CsAcSe2 (space group P63/mmc), (11-20)-plane biaxial strain: +0.8% by r2SCAN (remark: without LO-TO splitting) => top zone-centre optical mode 167 1/cm
ordered Mg0.5Zn0.5S (space group Pmn21) by PBEsol (remark: without LO-TO splitting) => top zone-centre optical mode 372 1/cm
ZnPbF6 (space group R-3), +3% uniaxial strain parallel to [1-100] by r2SCAN (remark: without LO-TO splitting) => top zone-centre optical mode 546 1/cm
Be3CdZn2S6 (space group P3m1) by r2SCAN (remark: without LO-TO splitting) => top zone-centre optical mode 635 1/cm
MgCd4Te5 (space group I-4m2) by r2SCAN (remark: without LO-TO splitting) => top zone-centre optical mode 268 1/cm
MgAs2O6 (space group P-31m) by LDA (remark: without LO-TO splitting) => top zone-centre optical mode 744 1/cm
ordered In0.25Ga0.75As (space group Pmm2), (010)-plane biaxial strain: -1% by PET-OMAD-S (machine-learned potential) (remark: without LO-TO splitting) => top zone-centre optical mode 259 1/cm
AlBN2 (space group Pmc21), at 2 GPa by PBEsol (remark: without LO-TO splitting) => top zone-centre optical mode 1015 1/cm
C3IN (space group P21/m) by r²SCAN+D3(BJ) (remark: without LO-TO splitting) => top zone-centre optical mode 2290 1/cm
ordered Mg0.2Zn0.8Se0.6Te0.4 (space group R3m), (0001)-plane biaxial strain: -1% by HSE06 (remark: without LO-TO splitting) => top zone-centre optical mode 316 1/cm
Cs3Cl2I (space group P-3m1) by r2SCAN (remark: without LO-TO splitting) => top zone-centre optical mode 131 1/cm
InGa4N5 (space group I-4m2) by HSE06 (remark: without LO-TO splitting) => top zone-centre optical mode 709 1/cm
Fe2P-type Pd2Ge, (0001)-plane biaxial strain: -2% by r2SCAN (remark: without LO-TO splitting) => top zone-centre optical mode 248 1/cm
KCuTe (space group Cmcm) by r²SCAN+D3(BJ)-ATM (remark: without LO-TO splitting) => top zone-centre optical mode 285 1/cm
SbF3 (space group Ama2), at 2 GPa by HSE06+D3 (remark: without LO-TO splitting) => top zone-centre optical mode 585 1/cm
indium antimonide, +3.6% axial strain along [110] at fixed cross-section by PET-MAD-S 1.6 (machine-learned potential) (remark: without LO-TO splitting) => top zone-centre optical mode 171 1/cm [measured: unstrained InSb (zinc blende, F-43m): highest zone-centre phonon = 180 cm⁻¹ (Raman spectroscopy)]
ordered CdS0.5Se0.25Te0.25 (space group P-4m2) by r2SCAN (remark: without LO-TO splitting) => top zone-centre optical mode 268 1/cm
ScAlN2 (space group P-4m2), at 1.5 GPa by PBEsol (remark: without LO-TO splitting) => top zone-centre optical mode 661 1/cm
ScRh2PtB (space group P4/mmm) by WC (remark: without LO-TO splitting) => top zone-centre optical mode 646 1/cm
CdSb2 (space group I4122) by MACE-MPA-0 (machine-learned potential) (remark: without LO-TO splitting) => top zone-centre optical mode 152 1/cm
Co2Zn2Ge (space group P-3m1), -1.6% uniaxial strain along [11-20] by PBEsol (remark: without LO-TO splitting) => top zone-centre optical mode 307 1/cm
ruthenium monoboride (space group P63/mmc) by SOGGA (remark: without LO-TO splitting) => top zone-centre optical mode 573 1/cm
KMg4Sb3 (space group R-3m), +1% biaxial strain in the (0001) plane by HSE06 (remark: without LO-TO splitting) => top zone-centre optical mode 308 1/cm
BaZn3In (space group I4mm) by HSE06 (remark: without LO-TO splitting) => top zone-centre optical mode 149 1/cm